Calculations on Ba2AlNbO6 (Fm-3m) (at a pressure of 6 GPa) with DFT (r2SCAN) yield a volume of 12.3 Å³/atom. With DFT (r2SCAN), we obtain for Zn2CdHgS3Se (Pm) a volume of 23.2 Å³/atom. Calculations on Ba2MgCd3Ge4 (C222) (+1% biaxial strain in the (001) plane) with DFT-PBEsol yield a volume of 24.4 Å³/atom. With DFT (r2SCAN), we obtain for CaIr2B2 (Fddd) a volume of 14.6 Å³/atom. Experiment gives it a volume of 14.59 Å³/atom (diffraction). With DFT-PBEsol, we obtain for β-BaZrP2O8 a volume of 15.0 Å³/atom. Calculations on Y2Ag2Se3S (Cm) (at a pressure of 2 GPa) with DFT (r2SCAN) yield a volume of 24.4 Å³/atom. Calculations on ScSeF (C2/m) (+1.5% biaxial strain in the (001) plane) with HSE06+D3 yield a volume of 18.1 Å³/atom. Calculations on C14 Be2Mo (P6_3/mmc) with PET-OMAD-S (machine-learned potential) yield a volume of 10.2 Å³/atom. With SOGGA, we obtain for Cd2Hg4STe5 (P3m1) a volume of 32.4 Å³/atom. Calculations on Ga8P7As (R3m) with PET-OMAD-S (machine-learned potential) yield a volume of 20.4 Å³/atom. Calculations on MgZn3S2Se2 (R3m) with DFT-PBEsol yield a volume of 21.6 Å³/atom. Calculations on Ga2AlAs3 (Cmc2_1) with BEEF-vdW yield a volume of 24.0 Å³/atom. With rMS-RPBEl, we obtain for WMnNiAl (F-43m) a volume of 12.6 Å³/atom. Calculations on Mo3Sn (P4/mmm) with DFT (r2SCAN) yield a volume of 16.7 Å³/atom. Calculations on Pb4Ge3Sn (R3m) with DFT (LDA) yield a volume of 32.4 Å³/atom. Calculations on Ba2GeSiN4 (I-4) with PET-OMAD-S+D3(BJ) (machine-learned potential) yield a volume of 14.6 Å³/atom. Calculations on MgIr3 (Imm2) ((001) biaxial strain, ε = -2.25%) with HSEsol yield a volume of 13.5 Å³/atom. With hybrid DFT (HSE06), we obtain for Co7Al (Fm-3m) a volume of 11.6 Å³/atom. With DFT-PBEsol, we obtain for CsRb2AgF4 (Imm2) a volume of 21.5 Å³/atom. Calculations on HfPdNi2Ge2 (P4mm) with DFT-PBEsol yield a volume of 14.4 Å³/atom. With PBEsol0, we obtain for Ga3Al2PAs4 (R3m) (uniaxially strained by -2.4% along [11-20]) a volume of 21.6 Å³/atom. With AM05, we obtain for VCrB2 (Amm2) (at a pressure of 10 GPa) a volume of 8.2 Å³/atom. With DFT-PBEsol, we obtain for wurtzite MgTe (P63mc) (-1% uniaxial strain along [11-20]) a volume of 33.3 Å³/atom. Measurements on unstrained MgTe (P63mc) find a volume of 32.42 Å³/atom (diffraction). Calculations on Heusler TiNi2In with hybrid DFT (HSE06) yield a volume of 13.9 Å³/atom. Calculations on Mn3Ir (Pm-3m) with PET-OMat-S (machine-learned potential) yield a volume of 12.6 Å³/atom. Calculations on pyrite-type PdN2 (Pa-3) with SCAN+rVV10 yield a volume of 9.8 Å³/atom. Calculations on CuNbVO6 (P1) with BEEF-vdW yield a volume of 14.3 Å³/atom. Calculations on TiMoC (R-3m) with rev-vdW-DF2 yield a volume of 12.7 Å³/atom. With r2SCAN0+SOC, we obtain for Cd4MgS4Se (R3m) a volume of 25.2 Å³/atom. With r2SCAN+rVV10, we obtain for PbZnSeTe (R3m) a volume of 32.8 Å³/atom. With hybrid DFT (HSE06), we obtain for LiSeAsS (Pm) a volume of 20.7 Å³/atom. Calculations on Y2C3N6 (C2/m) ((001) biaxial strain, ε = +2.4%) with PET-OMat-S (machine-learned potential) yield a volume of 13.5 Å³/atom.